| Compound | Space group | Case | Method | Remark | Result | experiment |
|---|---|---|---|---|---|---|
| orthorhombic MgZn3O4 | Pmmm | - | DFT-PBEsol | - | modulus of rigidity (Hill average) 79.23 GPa; isotropic Young's modulus in the Voigt–Reuss–Hill (VRH) scheme 207.3 GPa; Poisson's ratio (Hill) 0.309; polycrystalline longitudinal sound velocity 6.842 km/s; transverse wave speed c_T in a polycrystalline solid 3.600 km/s; Debye temperature from elastic wave velocities 562.8 K | - |
| La2RhSi3 | P6/mmm | Al substituting for Si, 1 in 12 | DFT (LDA) | doubtful: it includes the strain energy of another functional's geometry | substitutional energy 0.88 eV | - |
| RbAuTe | P63/mmc | I substituting for Te, 1 in 8 | DFT-HSE06 | doubtful: it includes the strain energy of another functional's geometry | substitutional energy 0.55 eV | - |
| 3R-AgAlO2 | - | Zn(Al) defect, 1 of 7 replaced | vdW-DF2 | - | theoretical largest spacing between adjacent energy levels near the Fermi level 1.718 eV; theoretical E_LUMO − E_HOMO 0.000 eV | undoped AgAlO2 (R-3m): optical gap 3.6 eV (powder, diffuse reflectance) |